Simulation summary

formula; space group; case; experimental value; theory; remark; result
C3NbSiW; No. 156; -; -; PET-MAD-S 1.6 (machine-learned potential); without LO-TO splitting; top optical phonon 792 cm-1
barium orthothiosilicate (Ba2SiS4); No. 11; -; -; r²SCAN; -; theoretical band gap 3.57 eV
Al5As3Bi3In; No. 156; fixed InAl5As3Sb3 cell; -; HSE06; -; theoretical smallest direct gap 0.391 eV
AtO2V; No. 63; fixed TaO2At cell; -; r²SCAN+D3(BJ); -; density of states within about 0.2 eV of the Fermi level 0.335 states/eV per atom
Al2Cd2Se5; No. 164; -; -; LDA; -; volume 23.6 Å³/atom
AuIn2Pd; No. 6; -; -; r²SCAN; -; volume 19.7 Å³/atom
AgF2K; No. 194; -; -; PBEsol; without LO-TO splitting; top optical phonon 339 cm-1
Al3AsPSb; No. 8; -; -; r²SCAN; without LO-TO splitting; top optical phonon 421 cm-1
AlGaPbSe4; No. 125; fixed PbGaAlS4 cell; -; B3LYP; without LO-TO splitting; top optical phonon 409 cm-1
4H-Ge; P63/mmc; -0.8% uniaxial strain along [11-20]; -; GW (G₀W₀@HSE06); -; theoretical smallest direct gap 0.804 eV
GaInSb2; No. 25; -; -; HSE06; -; lowest optical phonon at the zone centre (negative if imaginary) 31.55 cm⁻¹
Cu2NiTa4; No. 65; -; -; EAM (force field); -; "highest zone-centre vibration of the computed cell 324.0 cm⁻¹; energy of mixing from Ta4Cu3 and Ta4Ni3 in the P6/mmm structure 5.223 meV/atom"
NaSbTe2; No. 166; -; NaSbTe2 (alloy, Fm-3m): thermal conductivity = 0.75 W/(m K) (300 K); PBEsol; -; "lowest optical phonon at the zone centre (negative if imaginary) 81.00 cm⁻¹; mean lattice thermal conductivity at 300 K 1.437 W/(m K); lattice thermal conductivity across the c axis at 300 K 1.657 W/(m K); lattice thermal conductivity along the c axis at 300 K 0.996 W/(m K); mean lattice thermal conductivity at 300 K with a single isotope of each element 1.448 W/(m K)"
C7PbSi6; No. 160; -; -; HISS+SOC; -; theoretical smallest direct gap 2.066 eV
Ta2HfB6; P6/mmm; on the lattice of Ta2NbB6; -; r²SCAN; -; density of states within about 0.2 eV of the Fermi level 0.236 states/eV per atom
As2CuGa3Se2; No. 115; -; -; PET-OMAD-S (machine-learned potential); -; bulk modulus 65 GPa
Ba2BrClO2Zn; No. 8; -; -; PBEsol; -; bulk modulus 39 GPa
RhSn2; No. 225; -; -; HSE06; -; energy of formation -0.54 eV/atom
HfVI6; C2/m; +1.5% biaxial strain in the (0001) plane; -; HSE06+D3(BJ); -; largest spin moment on one atom 2.580 μB
brownmillerite Sr2In2O5; Ima2; +1.6% uniaxial strain along [100]; -; HSE06; -; theoretical band gap 2.26 eV
aluminium tetraoxycarbide (Al4CO4); No. 36; +2% [010] uniaxial strain; -; r²SCAN+D3(BJ)-ATM; -; "energy relative to the unstrained cell 2.011 meV/atom; uniaxial stress, positive in tension 2.642 GPa"
AlCo2Si; No. 123; -; -; LAK; -; net moment 0.32 μB/atom
B2GaSb3; No. 156; -; -; HSE06; doubtful; theoretical band gap 0.33 eV
AlSScSe3Zn; No. 1; -; -; r²SCAN; -; energy of formation -1.25 eV/atom
C3MoNbW; No. 38; -; -; PBEsol; -; energy of formation -0.21 eV/atom
CGaTi3; No. 63; -0.8% [001] uniaxial strain; -; MACE-MPA-0 (machine-learned potential); -; volume 14.0 Å³/atom
GaIn3Sb4; No. 115; -; -; PBEsol; without LO-TO splitting; top optical phonon 199 cm-1
Br2Cl2CsCu2Tl; No. 5; -; -; HSEsol+SOC; -; volume 32.1 Å³/atom
CdMg3Se8Zn4; No. 156; -; -; r²SCAN; without LO-TO splitting; top optical phonon 337 cm-1
AsBa; No. 189; -; -; r²SCAN+SOC; doubtful: it includes the strain energy of another functional's geometry; energy of formation -1.31 eV/atom
MoTa7; No. 123; -; -; r²SCAN; -; theoretical band gap 0.00 eV
w-boron nitride; No. 186; -2.4% [1-100] uniaxial strain; unstrained BN (cubic, F-43m): electron mobility = 200 cm²/(V s) (300 K), hole mobility = 500 cm²/(V s) (300 K); PBEsol on HSE06 bands+SOC; -; "electron mobility at 300 K (mean over directions) 2802 cm²/(V s); electron mobility at 300 K (along the stress) 2932 cm²/(V s); electron mobility at 300 K (across the stress, on average) 2738 cm²/(V s); hole mobility at 300 K (mean over directions) 928.0 cm²/(V s); hole mobility at 300 K (along the stress) 1631 cm²/(V s); hole mobility at 300 K (across the stress, on average) 576.2 cm²/(V s)"